Formula & Space group & System & Method & Remark & Result & experiment \\
\hline
Ga4 Ge1 Sb2 Se1 & I-4 & - & DFT (r2SCAN) & - & calculated band gap 0.5 eV & - \\
As1 Nb1 O5 & P4/n & - & hybrid DFT (HSE06) & - & calculated smallest direct gap 5.07 eV; calculated band-gap energy (incl. SOC) 4.84 eV & - \\
Ruddlesden-Popper Ba2SnO4 & I4/mmm & - & the study of doping limits (r2SCAN, against HSE06's band edges) & - & n-type Fermi-level pinning position below the conduction band edge -0.02 eV; EF − EV at the p-type doping limit 0.78 eV & - \\
Al1 Ga2 Ge5 Ti4 & I-4m2 & neutral vacant titanium site, Ti-rich growth conditions & DFT (r2SCAN) & - & formation energy 2.6 eV & - \\
B1 Nb1 Ni1 & Cmcm & - & DFT (r2SCAN) & - & shear modulus 149 GPa; Young's modulus (Y) 374 GPa & - \\
BaMnO4 & Pnma & (001) surface & DFT (r2SCAN) & - & work function Φ 5.5 eV & - \\
Pd3 Sb4 Zr3 & I-43d & - & HSE06+D3 & - & atomic volume 20 Å³ per atom & - \\
O4 Sn1 W1 & Pnna & iron at an interstitial site & r2SCAN, against HSE06's band edges & - & donor energy level below the bottom of the conduction band 0.40 eV; depth of the deepest CTL from the closest band edge 0.76 eV & - \\
ordered Ga0.75Al0.25P(3 1 1) slab & P-43m & - & DFT (r2SCAN) & - & surface energy per unit area 1.2 J m⁻² & - \\
Al1 Br1 Ca2 O3 & P4/nmm & - & an estimate of Ce³⁺'s light (PBEsol ΔSCF and a learned potential's force constants, scaled to measurement) & - & predicted energy of the 5d–4f luminescence of Ce³⁺ 3.16 eV & - \\
As3 Ba1 Sr1(1 0 0) slab & Pnna & - & DFT (r2SCAN) & on the first side of (100), N next to Sr, H to As & adsorption energy ΔE_ads of NH3 dissociated into neighboring fragments, calculated with r2SCAN 0.01 eV & - \\
La1 Mg2 Ni9 & R-3m & - & DFT (r2SCAN) & - & mass per unit volume 7.39 g/cc; E_hull (compound itself excluded from the hull) 8 meV atom⁻¹; cohesive energy per atom 4.30 eV/atom; density of states at the Fermi energy 0.67 per eV per atom & density 7.11 g/cm³ \\
P1 Pt11 S24 & R-3 & - & rev-vdW-DF2 & - & atomic volume 18 Å³ per atom & - \\
Al7 Fe1 O28 Si8(1 0 -1) slab & P1 & - & DFT (r2SCAN) & - & surface energy per unit area 1.1 J m⁻² & - \\
CrTiTaO6 & P42nm & - & r2SCAN+U & - & maximum local magnetic moment 2.42 μB; magnetization 0.00 T; magnetic energy difference ΔE = E_other − EFM (lowest-energy other order) -3 meV per magnetic atom & - \\
ZrMoSi & Pnma & (210) surface & DFT (r2SCAN) & on (210), N next to Mo and Zr, H to Mo & DFT-r2SCAN reaction barrier for NH3 dissociation from the adsorbed molecular precursor 0.74 eV; ETS for NH3 dissociation in r2SCAN -0.433 eV & - \\
In1 S6 Sc3 & R3 & - & DFT (r2SCAN) & - & hydrogenic donor binding energy 45.9 meV; aB* of a hydrogen-like donor 7.2 Å; static relative permittivity εr screening a point charge 20.7 & - \\
Mn3FeCo4 & P4/mmm & (111) surface & DFT (r2SCAN) & - & work function Φ 4.4 eV & - \\
Rh1 Se2(1 0 1) slab & Pnma & - & PET-MAD, on structures that it relaxed and DFT didn't & on (101), C next to Rh, H to Rh and Se & dissociative adsorption barrier of gas-phase CH4 (MLIP, on MLIP-relaxed structures) 0.98 eV; dissociation barrier of adsorbed CH4 (MLIP, on MLIP-relaxed structures) 1.19 eV; transition-state energy for CH4 dissociation (MLIP energies and geometries) 0.98 eV & - \\
C2 N1 Y6 & C2/m & - & r2SCAN+D4 & - & shear modulus 36 GPa; Young's modulus (Y) 91 GPa & - \\
dolomite-type SrSn(BO3)2 & R-3 & - & G₀W₀@r2SCAN & - & calculated electronic energy gap Eg in the G0W0 approximation 7.00 eV & - \\
As1 Ca4 I5 & C2/m & - & hybrid DFT (HSE06) & - & calculated band gap 2.8 eV & - \\
Bi1 S1 Sb1 Te2 & R3m & - & the study of doping limits (r2SCAN+rVV10, against HSE06's band edges) & - & n-type Fermi-level pinning position below the conduction band edge -0.03 eV; EF − EV at the p-type doping limit -0.21 eV & - \\
cubic Zn3N2 & - & hydrogen at an interstitial site & DFT (r2SCAN) & - & volume change on inserting one H atom 10.9 Å^3; change in total magnetic moment of the cell on adding one H atom 0.00 μB & - \\